DFT results

When the (001) surface of gamma-TeO2 in P212121 (8.8 Å film) is calculated with PBE, the mean NN distance is 1.882 Å, the geometric slab thickness excluding atomic radii is 8.606 Å and the shortest interatomic contact is 1.814 Å.
When the (0001) surface plane of β-Si3N4 (4.4 Å film) is calculated with HSE06@PBE, the calculated E_gap is 2.55 eV. Measurements on bulk Si3N4 (amorphous) find a band gap of 5.0 eV (stoichiometric).
When a nanosheet of C in #166 (2 layers) is calculated with LDA (remark: doubtful: the pseudopotential, basis or grid may have caused an error), the energy of cleavage is 0.29 J m-2.
We ran LDA (VWN) on Pd in #225 (remark: doubtful) and found that its N(E) within ~0.4 eV of E_F is 1.585 states/eV per atom.
When the molybdenum arsenide MoAs in #194 is calculated with PBEsol, the unit cell dimension a is 3.312 Å and the lattice parameter c is 13.34 Å.
We ran MEAM (force field) on the Co-Ni compound Co3Ni2 in #12 and found that its polycrystalline shear modulus in the Voigt-Reuss-Hill approximation is 86.61 GPa, its Young's modulus E in the Hill approximation is 227.1 GPa, its Poisson's ratio (Hill) is 0.311, its longitudinal wave velocity of the polycrystalline aggregate is 5.975 km s⁻¹, its isotropic aggregate V_S is 3.128 km s⁻¹ and its Debye temperature derived from elastic moduli is 467.9 K.
We ran LDA on the (110) surface plane of cristobalite-like GeSe2 in #122 (8.1 Å film) and found that its valence band maximum below the vacuum level is 6.20 eV.
When ZnK2S2O6 in #166 is calculated with PW91, the harmonic average of the effective mass of holes over crystal directions is 6.914 m_e.
When the neutral antimony vacancy (V_Sb) (site 2 of 3) in a sheet of BiSb3Te6 (20-atom cell) is calculated with HSE06 (remark: doubtful: the moment doesn't fit the electron count, so bands are partly filled on this k-mesh), the calculated largest energy gap near the Fermi level is 0.817 eV, the calculated gap between the highest occupied and lowest unoccupied levels is 0.000 eV, the M_tot per cell is 1.5 μ_B and the maximum local spin moment is 0.225 μ_B.
We ran PBEsol on Bi2Sb2SeTe5 in #8 and found that its polycrystalline shear modulus in the Voigt-Reuss-Hill approximation is 22.33 GPa and its Young's modulus E in the Hill approximation is 55.53 GPa.
We ran PBE on a nanosheet of tantalum vanadium niobium sulfide TaVNb2S8 and found that its N(E) within ~0.4 eV of E_F is 0.503 states/eV per atom, its spin polarisation near the Fermi level is 23.72 %, its maximum local spin moment is 1.287 μ_B and its mixing energy relative to isostructural TaNbS4 and VNbS4 sheets is -5.512 meV atom⁻¹.
When the (010) surface of monoclinic ZrO2 in P21/c (5.2 Å film) is calculated with MACE-MPA-0 (machine-learned potential) (remark: doubtful: the cell's symmetry or starting geometry may have kept it from a lower structure), the E_surf is 2.11 J m-2. In the lab, ZrO2 (monoclinic, P21/c) shows a mean surface energy of 1.9 J/m² (surface enthalpy, derived from experimental data).
We ran PBE on the (10-10) surface plane of copper indium gallium oxide Cu2InGaO4 in #164 (5.4 Å film) (remark: doubtful: it includes the strain energy of another functional's geometry) and found that its E_surf is 0.69 J m-2.
When a neutral C vacancy (site 5 of 6) in Ti2Ta2NbVC6 in Amm2 (24-atom cell) is calculated with r2SCAN, the average outward breathing displacement of the defect's nearest neighbours is 0.122 Å and the max. displacement of host atoms is 0.227 Å.
When a nanosheet of tungsten rhenium molybdenum oxide W2ReMoO8 is calculated with PBEsol, the mixing energy relative to isostructural WMoO4 and WReO4 sheets is 2.444 meV atom⁻¹.
When a sheet of WReS4 in Cm (1 layer) is calculated with PBEsol, the work function is 4.31 eV.
We ran PBE on the (100) surface of HfZrO4 in P21 (5.1 Å film) and found that its valence band maximum below the vacuum level is 7.33 eV.
When the (001) surface of Hf3CN2 in Immm (4.8 Å film) is calculated with LDA, the calculated E_gap is 0.00 eV.
We ran PBEsol on the (010) surface plane of NbTaAsP in #44 (5.1 Å film) and found that its N(E) within ~0.2 eV of E_F is 0.913 states/eV per atom.
We ran PBE+D3(BJ) on a nanosheet of SnSSe in #156 (2 layers) and found that its mean NN distance is 2.642 Å, its geometric thickness (center to center of the outermost atoms) is 9.086 Å and its mean layer spacing is 6.057 Å.
We ran PBEsol+U on neutral cobalt on the vanadium site (Co_V) in cobalt vanadium oxide CoV2O6 in #12 (27-atom cell) and found that its M_tot per cell is 13 μ_B and its maximum local spin moment is 2.902 μ_B.
When the barium calcium ruthenium oxide BaCaRuO4 in #107 is calculated with r2SCAN, the magnetic moment is 0.29 μB/atom.
When a sheet of SnSiS2Te2 in Pm (1 layer) is calculated with PBE+D3(BJ), the N(E) within ~0.2 eV of E_F is 0.346 states/eV per atom.
When the (11-20) surface plane of ordered CdS0.5Se0.5 in #156 (4.2 Å film) is calculated with HSE06@PBE, the EA is 3.50 eV.
When the (100) surface plane of γ''-NbNi3 (7.3 Å film) is calculated with PBEsol (remark: doubtful: it includes the strain energy of another functional's geometry), the E_surf is 2.85 J m-2.
We ran MACE-MPA-0 (machine-learned potential) on rock-salt YbO and found that its volume per atom is 12.9 Å³ per atom. Measurements on YbO (Fm-3m) find a volume of 14.35 Å³/atom (diffraction).
When ordered Al0.75In0.25N in #156 is calculated with PBE (remark: doubtful: the cell and its end members may not have kept one structure), the mixing enthalpy with respect to P63mc AlN and P63mc InN is 89.52 meV atom⁻¹.
We ran r2SCAN on the (11-20) surface plane of Zn2Mg2S3Se in #156 (5.9 Å film) and found that its E_surf is 0.57 J m-2.
When a nanosheet of molybdenum selenide MoSe2 in #11 (1 layer) is calculated with rev-vdW-DF2, the mean NN distance is 2.545 Å, the geometric thickness (center to center of the outermost atoms) is 3.756 Å, the unit cell dimension a is 3.268 Å and the b lattice parameter is 5.926 Å.
When the (100) surface plane of Fe-Ni compound Fe2Ni3 in #12 (7.2 Å film) is calculated with PBE, the mean NN distance is 2.434 Å, the geometric slab thickness excluding atomic radii is 6.258 Å and the shortest interatomic contact is 2.400 Å.
When a nanosheet of SnZrS2Se2 in #6 (1 layer) is calculated with HSE06 (remark: doubtful), the valence band maximum below the vacuum level is 6.67 eV.
When Fe3Pd in Cmmm is calculated with WC, the N(E) within ~0.2 eV of E_F is 0.792 states/eV per atom, the average v_F is 3.615 10⁵ m/s, the spin polarisation near the Fermi level is -57.09 % and the maximum local spin moment is 2.789 μ_B.